{"formula": "trigonal In7Sn2", "sg": "P-31m", "xc": "MACE-MPA-0 (machine-learned potential)", "E_form [eV/atom]": 0.01}
{"formula": "triclinic Rh4Pt6Ni2CuAu3", "sg": "P1", "xc": "HSE", "theoretical E_gap [eV]": 0.00}
{"formula": "GeSn2", "sg": "P-3m1", "xc": "GFN1-xTB (tight binding)", "volume [Å3/atom]": 30.7}
{"formula": "tetragonal CuZrP2", "sg": "P4/nmm", "xc": "MS-B86bl", "electronic DOS in a window of about ±0.2 eV centered on the Fermi energy [states/eV per atom]": 0.320}
{"formula": "GaBNSb", "sg": "P3m1", "xc": "r2SCAN+rVV10", "volume [Å3/atom]": 15.4}
{"formula": "monoclinic LiGe2P3", "sg": "Cc", "xc": "PET-MAD-S 1.6 (machine-learned potential)", "remark": "without LO-TO splitting", "top zone-centre optical mode [1/cm]": 464}
{"formula": "cubic Ag3PO4 (silver orthophosphate)", "sg": "P-43n", "xc": "BEEF-vdW", "volume [Å3/atom]": 14.5, "observed": "volume = 13.68 Å³/atom (diffraction)"}
{"formula": "monoclinic Hf2MnTe4", "sg": "C2/m", "xc": "r²SCAN", "magnetic moment [μB per atom]": 0.55}
{"formula": "hexagonal Hf2RuAl3", "sg": "P63/mmc", "case": "uniaxial [11-20] strain of +1.2%", "xc": "HSE", "theoretical E_gap [eV]": 0.00}
{"formula": "monoclinic ordered Ge1.5SnSi0.5N4", "sg": "Pm", "xc": "DFT-LDA", "hole effective mass (harmonic mean over directions) [mₑ]": 1.664}
{"formula": "hexagonal TiC (titanium monocarbide)", "sg": "P63/mmc", "case": "at p = 6 GPa", "xc": "SCAN", "electronic DOS in a window of about ±0.2 eV centered on the Fermi energy [states/eV per atom]": 0.236, "mean magnitude of the group velocity on the Fermi surface [10⁵ m/s]": 4.505}
{"formula": "alpha-ThSi2-type lanthanum disilicide", "sg": "I41/amd", "xc": "PET-OMat-S (machine-learned potential)", "min. optical phonon freq. at Γ (imag. as negative) [1/cm]": 107.7}